tetragonal WU2 (100) surface (space group #139), 6.8 Å thick by HSE12s => computed bandgap 0.00 eV
tetragonal Al6Ni5Pt (space group #123), neutral vacancy on the nickel sublattice (site 3 of 3), vs. pure elements, 48 atoms/cell by DFT-HSE06 (remark: doubtful: it includes the strain energy of another functional's geometry) => ΔE_f 1.38 eV
TaS2, arsenic incorporated on the sulfur sublattice in a sheet, on 1 of 24 sublattice sites by DFT-r2SCAN (remark: doubtful) => energy of substitution 1.69 eV
hexagonal Co4LaB (space group #191), strontium incorporated on the lanthanum sublattice (20-fold site), on 1 of 6 sublattice sites by DFT-r2SCAN => energy of substitution 0.80 eV
triclinic ordered ReS1.5Se0.5 (space group #2) by DFT (LDA) => direction-averaged hole mass m_h (harmonic mean) 1.154 m₀
orthorhombic CsHO (100) surface (space group #62), 4.4 Å thick by DFT-PBEsol => surface energy 0.18 J m-2
AlBN2 (space group P3m1), Si substituting for B, 1 in 9 by rSCAN => total spin magnetic moment of the cell 1 μ_B, maximum atom-resolved spin moment 0.097 μ_B
rhombohedral SnMnAgTlBr6 (space group #146) by DFT (LDA) => magnetic moment 0.50 μ_B/atom
hexagonal LiCl (space group #194), neutral hydrogen interstitial, cell size N_atoms = 48 by vdW-DF-cx => total spin magnetic moment of the cell 1 μ_B, maximum atom-resolved spin moment 0.472 μ_B
monoclinic TaLi3O4 (space group #13), phosphorus incorporated on the oxygen sublattice (5-fold site), on 1 of 16 sublattice sites by DD-r2SCANH (remark: doubtful: the run may have ended in a false, metastable or unconverged electronic or spin state) => computed maximum bandgap in the neighbourhood of the Fermi energy 2.041 eV, computed energy gap between occupied and unoccupied states 0.000 eV, total spin magnetic moment of the cell 0.500 μ_B, maximum atom-resolved spin moment 0.184 μ_B [expt.: undoped TaLi3O4 (alloy, Fm-3m): band gap = 4.65 eV]
V2CdBr6 (space group C2/m), sheet, 2 layers by HSE06+D3 (remark: not the ground state) => computed bandgap 3.34 eV
tetragonal RuMn2Nb3 (space group #123), hafnium incorporated on the niobium sublattice (next to 8 Mn and 6 Nb), on 1 of 12 sublattice sites by DFT-HSE06 => DOS within ~0.4 eV of E_F 0.335 states/eV per atom